compound	symmetry	system	functional	remark	result	measured
CuInSn	I4mm	at 2 GPa	r2SCAN	-	lattice parameter a 3.116 Å; c-axis lattice parameter 12.42 Å; density 8.182 g cm⁻³; avg. NN distance r_NN 2.817 Å; d_min(Cu–first shell) 2.809 Å; longest Cu bond length in the first coordination shell 3.116 Å	-
zinc-blende GaN	F-43m	-	GW (G0W0 from LDA)	-	calculated band-gap energy 3.28 eV	band gap = 3.3 eV (zincblende, 0 K, direct)
Zr6MnTe2	P-62m	+1.5% biaxial strain in the (10-10) plane	PBE	-	atomic volume 21.8 Å³ per atom	-
alpha-Sn2P2O7	P21/c	-1.5% biaxial strain in the (001) plane	MACE-MPA-0 (machine-learned potential)	-	atomic volume 16.0 Å³ per atom	unstrained Sn2P2O7 (P-1): volume = 15.01 Å³/atom (93 K, diffraction)
ScInGa2O6	R3	-	PBE	-	calculated band-gap energy 2.55 eV	-
Cd2HgS2Se	P3m1, no. 156	-	PBE+D3(BJ)	-	shear modulus (VRH average) 14.34 GPa; Hill-averaged Young's modulus 39.48 GPa; C11 78.44 GPa; C12 43.66 GPa; C13 38.44 GPa	-
thiospinel manganese thiochromite	-	-	LDA+U	not the ground state	magnetization M 1.57 μ_B/atom	saturation moment per atom = 0.171 μB (spinel, canted Yafet-Kittel spin structure)
alpha-gallium phosphate	-	-	LDA	doubtful: it includes the strain energy of another functional's geometry	E_form -2.44 eV per atom	formation enthalpy = -1413 kJ/mol (trigonal)
WSeTe	P3m1, no. 156	-3.6% biaxial strain parallel to (0001)	LDA	-	calculated band-gap energy 0.35 eV	-
InGaP2	P3m1	-	PET-OMat-S (machine-learned potential)	-	atomic volume 23.6 Å³ per atom	-
InGaAl4N6	P3m1, no. 156	-	PBEsol	-	lattice parameter a 3.185 Å; c-axis lattice parameter 15.57 Å; density 4.570 g cm⁻³; avg. NN distance r_NN 1.914 Å; d_min(N–first shell) 1.873 Å; longest N bond length in the first coordination shell 2.062 Å	-
Si2O3H2	R-3, no. 148	-	r²SCAN+D3(BJ)	-	atomic volume 11.9 Å³ per atom	volume = 12.80 Å³/atom (29 K, diffraction)
NbAs (niobium arsenide)	P-6m2, no. 187	-	SCAN	doubtful: it includes the strain energy of another functional's geometry	E_form -0.75 eV per atom	-
K6MnTe4	P6_3mc, no. 186	alternating spin-up and spin-down (0001) planes	PBEsol	-	magnetization M 0.00 μ_B/atom	-
O3-type sodium chromium disulfide	-	-	LDA	-	calculated band-gap energy 0.56 eV	-
Cd4HgS5	Cm	-	HSE06@PBE	-	calculated band-gap energy 1.65 eV	-
PtSi (platinum silicide)	P2_13, no. 198	in the CoSi lattice	PBE	doubtful	electronic density of states near the Fermi level (within about 0.2 eV) 0.253 states/eV per atom	-
Ga2TeSe	P3m1, no. 156	P3m1 atomic arrangement with 17% mixed pairs	PBE+D3(BJ)	-	E_form -0.42 eV per atom	-
NaGa4	I4/mmm, no. 139	-2.4% biaxial strain parallel to (001)	PBEsol	-	lowest zone-center optical phonon frequency (negative if imaginary) 64.87 cm-1	-
Tl4AgAlH8	Cmmm, no. 65	-	PBE	-	E_form 0.37 eV per atom	-
Mg2LaPO2	I4/mmm	-	PBEsol	-	density 4.256 g cm⁻³; avg. NN distance r_NN 2.280 Å; lattice parameter a 4.044 Å; c-axis lattice parameter 11.95 Å; mean bond length between the La site and its 2 nearest neighbours 2.486 Å	-
HfNb3N4	Imm2	-	PBEsol	-	E_form -1.50 eV per atom	-
TaNbCN	P4/mmm, no. 123	-	PBE	-	electronic density of states near the Fermi level (within about 0.2 eV) 0.401 states/eV per atom; mean Fermi velocity ⟨v_F⟩ 8.511 10⁵ m/s; shear modulus (VRH average) 183.5 GPa; Hill-averaged Young's modulus 462.1 GPa; C11 548.1 GPa; C12 273.4 GPa	-
GaIn2P3	I-4m2, no. 119	-	PBE	-	E_form -0.28 eV per atom	-